First-principles data

γ-CuI (F-43m)
functional: hybrid DFT (HSE06)
calculated E<sub>g</sub>: 2.64 eV
experiment: band gap 3.06 eV (sphalerite, 298 K)

S<sub>3</sub>SeZr<sub>2</sub> (P-3m1, trigonal)
functional: DFT (LDA)
remark: doubtful: it includes the strain energy of another functional's geometry
enthalpy of formation: -1.75 eV/atom

L10 NiPt
functional: BLYP
elastic stiffness c12: 135.8 GPa
elastic stiffness c13: 174.6 GPa
elastic stiffness c33: 250.8 GPa
elastic stiffness c44: 113.2 GPa
largest on-site spin moment: 0.766 Bohr magnetons
ν<sub>VRH</sub>: 0.329
experiment: Ni0.5Pt0.5 (alloy, Fm-3m): ordered moment 0.28 μB (for Ni, magnetic diffuse neutron scattering)

AlGa<sub>5</sub>N<sub>6</sub> (R3, rhombohedral), (0001) biaxial strain, ε = -1.6%
functional: DFT (LDA)
m<sub>e</sub>*: 0.21 m0

STe<sub>3</sub>Zn<sub>4</sub> (P-43m, cubic), (001) biaxial strain, ε = -0.8%
functional: DFT-PBEsol
average volume per atom: 25.4 Å³/atom

OSeTa (Cmmm, orthorhombic)
functional: MACE-MPA-0 (machine-learned potential)
enthalpy of formation: -1.57 eV/atom

SnReS2Se2 (P3m1), -3% biaxial strain in the (0001) plane, other dimensions held
functional: r2SCAN+D3(BJ)
electronic DOS in a window of about ±0.4 eV centered on the Fermi energy: 0.471 states/eV per atom
strain energy: 28.78 meV per atom
average in-plane stress (σ<sub>xx</sub> + σ<sub>yy</sub>)/2 (tensile > 0): -7.279 GPa

ScNb2VB4 (P1), P1 order with 50% unlike pairs
functional: revPBE
remark: doubtful: it includes the strain energy of another functional's geometry
energy relative to the Amm2 ordering: -18.39 meV per atom